First-principles data

Task: estimate the TASK result for In3PtPd2Zr3 (P-62m, #189).
Answer: DOS within ~0.2 eV of EF 0.301 states/eV per atom

Task: estimate the GW (G₀W₀@r2SCAN) result for CdAgCsS2 (I-4m2, #119).
Answer: calculated smallest valence-to-conduction band gap at the same k-point 2.216 eV and median photon energy of the optical transitions 7.151 eV
In experiments on CdAgCsS2 (alloy, I4/mmm), the band gap is 2.42 eV (diffuse reflectance).

Task: estimate the DFT (r2SCAN) result for ordered Cu3Si0.5Ge0.5 (Pmm2, #25) (uniaxially strained by -2% along [100]).
Answer: unit cell dimension a 4.044 Å, unit-cell parameter b 5.245 Å, lattice parameter c 4.511 Å, mass density 8.366 g/cm³, avg. NN distance rNN 2.508 Å and minimum first-shell coordination distance d_min of Si 2.489 Å

Q: What does PET-OMat-S (machine-learned potential) give for Ge4RuCo4Ni (P4/mmm, #123)?
A: The lowest Γ-point phonon frequency excluding acoustic modes (imaginary reported as negative) is 19.84 cm⁻¹.